DFT results

At the rev-vdW-DF2 level, FeCoNi4Zn2C2 in I4/mmm (remark: doubtful: it includes the strain energy of another functional's geometry) shows a formation energy from the elements of -0.07 eV atom⁻¹.
According to HSE06, Rb2NaAuH6 in I4/mmm has a calculated lowest direct band-gap energy E_dir of 2.825 eV.
According to r²SCAN, Pb2Sn4MgCdTe8 in Fmmm has a formation energy from the elements of -0.42 eV atom⁻¹.
According to LDA, Zr3Fe2Rh in P4/mmm has a V/N of 15.5 Å3/atom.
According to PBEsol, YZn2Tl in Cmcm has a formation energy from the elements of -0.31 eV atom⁻¹.
According to r2SCAN+D3(BJ), H5NCl2 in Imm2 (remark: doubtful) has a directionally averaged hole effective mass (harmonic mean) of 1.713 mₑ.
According to HSE06, USiS in P4/nmm has a V/N of 19.9 Å3/atom. In the lab, USiS (P4/nmm) shows a volume of 19.59 Å³/atom (diffraction).
According to HSE06, Mg3Zn4Si2 in P-62m has a bulk modulus of 68 GPa.
At the rVV10 level, Cr3W6Mo2 in C2/m shows a calculated bandgap of 0.00 eV.
According to HSE03, BaYCu2Si2 in P-3m1 (on the lattice of BaYCu2Ge2) has a density of electronic states g(E) within roughly 0.2 eV on either side of the Fermi level of 0.385 states/eV per atom.
At the r²SCAN level, ZrRuSi in P-62m (uniaxial strain ∥ [11-20]: +4.5%) shows a density of electronic states g(E) within roughly 0.2 eV on either side of the Fermi level of 0.468 states/eV per atom, a strain energy of 24.52 meV per atom and a uniaxial stress (tension positive) of 10.79 GPa.
At the SevenNet-l3i5 (machine-learned potential) level, InAl4P4As in Imm2 shows an arithmetic mean of the Voigt and Reuss shear moduli of 36.22 GPa, a Hill Young's modulus EH of 93.12 GPa, a Poisson's ratio (Hill) of 0.285, a Vickers hardness (empirical model) of 5.469 GPa, a longitudinal sound speed in the polycrystalline material of 6.208 km/s and a vt (polycrystal) of 3.402 km/s.
At the PET-OMat-S (machine-learned potential) level, Re4FeAl5 in P4/mmm (remark: without LO-TO splitting) shows a highest optical phonon frequency at Γ of 341 cm^-1.
According to BLYP, SrAu5Zn in I-4m2 (remark: doubtful: the k-mesh, or the interpolation on it, may be too coarse) has a density of electronic states g(E) within roughly 0.2 eV on either side of the Fermi level of 0.346 states/eV per atom.
At the PBEsol level, AuRhO2 in P63/mmc (remark: without LO-TO splitting) shows a highest optical phonon frequency at Γ of 624 cm^-1.
At the MACE-MPA-0 (machine-learned potential) level, AlCo in Pnma shows a V/N of 12.0 Å3/atom.